First-principles data

HfCu₃ in Pm-3m | DFT (r2SCAN) | formation energy from the elements: 0.12 eV per atom
Ti₃Sb in Cmcm | hybrid DFT (HSE06) | calculated energy gap: 0.00 eV; vs measured: Ti3Sb (A15, Pm-3n): band gap 0 eV (a metal, no gap)
Sb₂SSe₂, 2D sheet, 180°-twisted bilayer, Se-on-Se stacking | DFT (LDA) | EA: 4.93 eV
chalcopyrite ZnSiAs₂ | PET-OMat-S (machine-learned potential) | formation energy from the elements: -0.19 eV per atom; vs measured: formation enthalpy -92.9 kJ/mol
PdPt₂NiSiGe in P3m1, 1/1 SL | DFT (r2SCAN) | formation energy from the elements: -0.48 eV per atom
NbMoAs₄ in P2/m, 1/1 SL | mBEEF | density of states N(E) averaged over approximately E_F ± 0.4 eV: 0.344 states/eV per atom
AuZn3 in I4/mmm | BEEF-vdW | atomic volume: 16.0 A^3/atom; vs measured: AuZn3 (Pm-3n): volume 15.43 Å³/atom (diffraction)
Mn₄Fe₂AlGa in Pmmm, 1/1 SL | hybrid DFT (HSE06) | magnetization M: 2.30 μB per atom
ordered Sn₀.₅Ge₀.₅Te, 2D sheet, parallel bilayer, Sn over a deeper Te site of the adjacent layer | rSCAN (remark: doubtful) | work function φ: 4.99 eV
BaSr₃In₄P₄ in I4mm | DFT (PBEsol) | density of states N(E) averaged over approximately E_F ± 0.4 eV: 0.302 states/eV per atom
LuNi₂Sb in P6₃/mmc | AM05 | density of states N(E) averaged over approximately E_F ± 0.4 eV: 0.598 states/eV per atom
Li₄AgAuSb₂ in P-4m2, 1/1 SL | WC | calculated energy gap: 0.00 eV
Ba₂La₂Cu₂Se₃S₃ in Pm, 1/1 SL | PET-MAD-S 1.6 (machine-learned potential) | shear modulus (VRH average): 24.15 GPa | Young's modulus E in the Hill approximation: 61.62 GPa | highest Gamma-point phonon wavenumber of the calculated cell: 276.4 cm-1 | ν (Hill average): 0.276 | longitudinal sound speed in the polycrystalline material: 3.941 km s⁻¹ | transverse acoustic velocity v_T in polycrystalline form: 2.193 km s⁻¹
Co2Ir2Rh in P4/n, 2 + 2 superlattice | DFT (PBEsol) | magnetization M: 0.65 μB per atom
CdNiSn₂N₄ in P222₁, 2/2 SL | SevenNet-l3i5 (machine-learned potential) | incompressibility: 122 GPa
BiSbNb₂O₈ in Cm, 1/1 SL | DFT (r2SCAN) (remark: doubtful) | electron effective mass m*: 1.67 m_e
Y₂RuZnB in P4/mmm | HISS | density of states N(E) averaged over approximately E_F ± 0.4 eV: 0.447 states/eV per atom
Co₄Fe in R-3m | hybrid DFT (HSE06) | magnetization M: 2.07 μB per atom; vs measured: Fe0.2Co0.8 (alloy): saturation moment per atom 1.95 μB
CuAgAs₂S₂ in Pmc2₁, 1/1 SL | DFT (LDA) | density of states N(E) averaged over approximately E_F ± 0.4 eV: 0.106 states/eV per atom
Co₂PtNi₃ in P3m1 | DFT (PBEsol) | formation energy from the elements: 0.06 eV per atom
PdSn in Pnma | DFT (r2SCAN) | formation energy from the elements: -0.51 eV per atom
Co4Pt2Cu3Ni3 in Pmc21, 2 + 2 superlattice | EAM (force field) | incompressibility: 177 GPa
ordered Sr₀.₅Ca₀.₅O in R-3m, 2/2 SL | GW (G₀W₀@r2SCAN) | calculated energy gap: 5.34 eV
La₂Ce₂Au₃Ga in Pmm2, 1/1 SL | DFT (PBEsol) | average bond length from Ce to its 7 closest atoms: 3.125 Å